First-principles data

Compound, Space group, Case, Functional, Remark, Result, experiment
AgCuAl2, P4mm, -, r2SCAN, doubtful, mean Fermi velocity ⟨v_F⟩ 9.209 10⁵ m/s, -
Sn3MoSe4Te4, P3m1, -, SCAN, -, calculated bandgap 0.00 eV, -
KNbSe2, P63/mmc, (0001)-plane biaxial strain: -1%, PBE, without LO-TO splitting, top zone-centre optical mode 301 cm⁻¹, -
Hg3Zn5S8, P3m1, (0001)-plane biaxial strain: +3%, PBE, -, cell volume per atom 23.5 Å3/atom, -
HfO2, P42/nmc, uniaxial [100] strain of +1.6%, PBEsol, -, "strain energy 1.986 meV atom⁻¹; uniaxial stress (+ tensile, − compressive) 3.699 GPa", -
hexagonal BaTiO3, -, uniaxial [0001] strain of -2%, PBE, -, "hole eff. mass (directional harmonic avg.) 2.059 mₑ; strain energy 4.463 meV atom⁻¹; uniaxial stress (+ tensile, − compressive) -5.276 GPa", -
Ag, Im-3m, -, PBE+D3(BJ)-ATM+SOC, -, cell volume per atom 17.2 Å3/atom, Ag (Fm-3m): volume 16.87 Å³/atom (diffraction)
α-NaOH, Cmcm, -, PBE, doubtful, min. optical phonon freq. at Γ (imag. as negative) -191.1 cm⁻¹, -
Al4P2AsSb, P-42m, uniaxial [110] strain of -3.6%, r2SCAN, -, calculated lowest direct band-gap energy E_dir 0.544 eV, -
Cu2InGaO4, P2/m, -2% uniaxial strain along [100], B3LYP, -, calculated lowest direct band-gap energy E_dir 2.652 eV, -
Hf2ZrNiSi4, Pm, -, PET-OMat-S (machine-learned potential), -, min. optical phonon freq. at Γ (imag. as negative) 87.65 cm⁻¹, -
hexagonal CrSi2, -, -, PBEsol, -, cell volume per atom 11.6 Å3/atom, volume 12.02 Å³/atom (diffraction)